{"formula": "EuGd2S4", "sg": "#122", "xc": "DFT-HSE06", "computed energy band gap [eV]": 1.63}
{"formula": "In3N2Sc7", "sg": "#139", "xc": "DFT-HSE06", "computed energy band gap [eV]": 0.00}
{"formula": "MnS3V", "sg": "#148", "xc": "DFT-r2SCAN", "computed energy band gap [eV]": 0.00}
{"formula": "Cu2LaSi2", "sg": "#139", "xc": "DFT-r2SCAN", "computed energy band gap [eV]": 0.00, "experiment": "band gap 0 eV (ThCr2Si2 type, a metal, no gap)"}
{"formula": "CsS4Sb2", "sg": "#2", "xc": "HSE06 with spin-orbit coupling", "computed energy band gap [eV]": 1.91, "experiment": "band gap 2.05 eV (experimental gap quoted from McCarthy and Kanatzidis)"}
{"formula": "PbTb2Te", "sg": "#166", "xc": "DFT-HSE06", "remark": "4f levels left out", "computed energy band gap [eV]": 0.00}
{"formula": "IrSb2", "sg": "P21/c", "xc": "DFT-HSE06", "computed energy band gap [eV]": 0.76, "experiment": "band gap 0.98 eV (polycrystal, from high-temperature transport measurements)"}
{"formula": "GeMg2N4Sn", "sg": "#31", "xc": "DFT-HSE06", "computed energy band gap [eV]": 2.73}
{"formula": "K2O6PSb", "sg": "#62", "xc": "DFT-r2SCAN", "computed energy band gap [eV]": 3.52}
{"formula": "CrO7P2", "sg": "#4", "xc": "r2SCAN+U", "computed energy band gap [eV]": 0.62}
{"formula": "BaCdS2", "sg": "#62", "xc": "DFT-HSE06", "computed energy band gap [eV]": 2.78}
{"formula": "Cu2ZnGeSeS3", "sg": "Cm", "xc": "DFT-HSE06", "computed energy band gap [eV]": 1.40}
{"formula": "FeNaNdO6W", "sg": "#4", "xc": "r2SCAN+U", "remark": "4f levels left out", "computed energy band gap [eV]": 2.03}
{"formula": "AsFeTe", "sg": "#14", "xc": "DFT-HSE06", "computed energy band gap [eV]": 1.54}
{"formula": "BaNiO5Y2", "sg": "#71", "xc": "r2SCAN+U", "computed energy band gap [eV]": 2.72, "experiment": "band gap 2.3 eV (photoemission and inverse photoemission)"}
{"formula": "tetragonal thallium indium diselenide", "xc": "DFT-HSE06", "computed energy band gap [eV]": 1.21, "experiment": "band gap 1.12 eV (thermal gap from electrical transport)"}
{"formula": "Ca3MoO6", "sg": "#14", "xc": "DFT-HSE06", "computed energy band gap [eV]": 3.81}
{"formula": "Hf3O8Zr", "sg": "#121", "xc": "DFT-HSE06", "computed energy band gap [eV]": 6.15}
{"formula": "O6PdSr4", "sg": "#167", "xc": "DFT-r2SCAN", "computed energy band gap [eV]": 2.01}
{"formula": "Al2GaINa4O12Si3", "sg": "#9", "xc": "DFT-HSE06", "computed energy band gap [eV]": 5.31}
{"formula": "neodymium oxyselenide", "sg": "#164", "xc": "HSE06+D3", "remark": "4f levels left out", "computed energy band gap [eV]": 3.15}
{"formula": "barium zinc oxysulfide", "sg": "#63", "xc": "DD-RSH-CAM with spin-orbit coupling", "computed energy band gap [eV]": 4.17, "experiment": "band gap 3.9 eV (powder, diffuse reflectance)"}
{"formula": "F8Sb2Zn", "sg": "#12", "xc": "DFT-HSE06", "computed energy band gap [eV]": 5.77}
{"formula": "Ba3Ga4O9", "sg": "P-1", "xc": "DFT-HSE06", "computed energy band gap [eV]": 4.70}